At the PBEsol level, tetragonal CuW (space group P4/mmm, no. 123) shows a lattice constant a of 2.618 Å, a lattice constant c of 3.966 Å, a density of 15.11 g/cm³, a mean distance to the nearest neighbour of 2.618 Å, a shortest distance from Cu to its first shell of neighbours of 2.618 Å and a longest distance from Cu to its first shell of neighbours of 2.713 Å.
At the PBE level, rhombohedral ordered Sn0.5Ge0.5Se (space group R-3m, no. 166) (biaxial ε∥ = +1.2%, (0001) plane) shows a lattice constant a of 4.189 Å, a lattice constant c of 20.14 Å, a density of 5.684 g/cm³, a mean distance to the nearest neighbour of 2.912 Å, a shortest distance from Sn to its first shell of neighbours of 3.012 Å and a longest distance from Sn to its first shell of neighbours of 3.012 Å.
At the PBE level, B31 nickel monosilicide (ε_[001] = -1%, uniaxial) shows a lattice constant a of 5.146 Å, a lattice constant b of 3.410 Å, a lattice constant c of 5.547 Å, a density of 5.922 g/cm³, a mean distance to the nearest neighbour of 2.286 Å and a shortest distance from Ni to its first shell of neighbours of 2.286 Å. Experiment gives NiSi (Pnma) a = 5.15, b = 3.35, c = 5.6 Å (powder, X-ray diffraction, on the paper's own axes). Experiment gives unstrained NiSi (B31 (MnP type), Pnma) a density of 5.86 g/cm³.
At the PBE+D3(BJ) level, monoclinic Ta2PdS2Se4 (space group C2/m, no. 12) shows a lattice constant a of 12.06 Å, a lattice constant b of 3.315 Å, a lattice constant c of 10.40 Å, a density of 7.621 g/cm³, a mean distance to the nearest neighbour of 2.468 Å and a β of the conventional cell of 117.2 °.
According to PBE+D3(BJ), monoclinic ordered W0.5Mo0.5SSe (space group Cm, no. 8) (biaxial ε∥ = +0.5%, (100) plane) has a lattice constant a of 25.44 Å, a lattice constant b of 3.229 Å, a lattice constant c of 5.589 Å, a density of 7.431 g/cm³, a mean distance to the nearest neighbour of 2.449 Å and a shortest distance from Mo to its first shell of neighbours of 2.407 Å.
At the PBE level, monoclinic Al2GeSiO7 (space group Cm, no. 8) shows a lattice constant a of 6.431 Å, a lattice constant b of 7.890 Å, a lattice constant c of 4.969 Å, a density of 3.734 g/cm³, a mean distance to the nearest neighbour of 1.714 Å and a β of the conventional cell of 109.8 °.
According to PBE, orthorhombic Sn2CuAg5 (space group Pmm2, no. 25) (ε_[100] = +1.2%, uniaxial) has a lattice constant a of 4.841 Å, a lattice constant b of 5.928 Å, a lattice constant c of 5.221 Å, a density of 9.312 g/cm³, a mean distance to the nearest neighbour of 2.919 Å and a shortest distance from Sn to its first shell of neighbours of 2.929 Å.
At the r2SCAN level, Mg3CdZn4O8 (space group Pm) (-1.2% biaxial strain in the (001) plane) shows a lattice constant a of 5.176 Å, a lattice constant b of 6.542 Å, a lattice constant c of 5.768 Å, a density of 4.888 g/cm³, a mean distance to the nearest neighbour of 1.970 Å and a shortest distance from Cd to its first shell of neighbours of 2.158 Å.
According to PBE+D3(BJ), SbVAs2F2 (space group P-6m2) (-1.5% biaxial strain in the (0001) plane) has a lattice constant a of 2.954 Å, a lattice constant c of 12.85 Å, a density of 6.166 g/cm³, a mean distance to the nearest neighbour of 2.506 Å, a shortest distance from F to its first shell of neighbours of 2.416 Å and a longest distance from F to its first shell of neighbours of 2.416 Å.
At the PBE+U level, hexagonal TlMn2AgO4 (space group P6_3/mmc, no. 194) shows a lattice constant a of 3.132 Å and a lattice constant c of 26.54 Å.
According to PBEsol, MgHfY2 (space group Pmm2) (at 8 GPa) has a lattice constant a of 3.100 Å, a lattice constant b of 5.118 Å, a lattice constant c of 5.778 Å, a density of 6.894 g/cm³, a mean distance to the nearest neighbour of 3.100 Å and a mean distance from the Y site to its 12 nearest neighbours of 3.192 Å.
According to r2SCAN+rVV10, hexagonal W3NbSe8 (space group P-6m2, no. 187) has a lattice constant a of 3.339 Å, a lattice constant c of 26.13 Å, a density of 8.399 g/cm³, a mean distance to the nearest neighbour of 2.547 Å, a shortest distance from Se to its first shell of neighbours of 2.538 Å and a longest distance from Se to its first shell of neighbours of 2.574 Å.
At the PBE level, Cu2ZnSnS4 (space group I-42m) (-3% uniaxial strain along [001]) shows a lattice constant a of 5.530 Å, a lattice constant c of 10.64 Å, a density of 4.483 g/cm³, a mean distance to the nearest neighbour of 2.341 Å, a shortest distance from Zn to its first shell of neighbours of 2.371 Å and a longest distance from Zn to its first shell of neighbours of 2.371 Å. In the lab, unstrained Cu2ZnSnS4 (kesterite, I-42m) shows a = 5.427, c = 10.848 Å (powder, X-ray diffraction) and a density of 4.567 g/cm³ (powder, X-ray density, X-ray diffraction).
According to PBEsol, Fe9CoPtPd (space group Pm) (+1.6% uniaxial strain along [001]) has a lattice constant a of 4.999 Å, a lattice constant b of 3.987 Å, a lattice constant c of 7.259 Å, a density of 9.924 g/cm³, a mean distance to the nearest neighbour of 2.458 Å and a shortest distance from Pd to its first shell of neighbours of 2.470 Å.
According to PBEsol, orthorhombic ordered In0.5Ga0.25Al0.25Sb0.25As0.75 (space group Pmm2, no. 25) (ε_[010] = +2%, uniaxial) has a lattice constant a of 4.238 Å, a lattice constant b of 8.623 Å, a lattice constant c of 5.910 Å, a density of 5.174 g/cm³, a mean distance to the nearest neighbour of 2.552 Å and a shortest distance from Sb to its first shell of neighbours of 2.613 Å.
At the PBE level, orthorhombic ordered Mg0.5Zn0.5F2 (space group Cmmm, no. 65) shows a lattice constant a of 6.702 Å, a lattice constant b of 6.725 Å, a lattice constant c of 3.134 Å, a density of 3.895 g/cm³, a mean distance to the nearest neighbour of 2.025 Å and a shortest distance from F to its first shell of neighbours of 2.011 Å.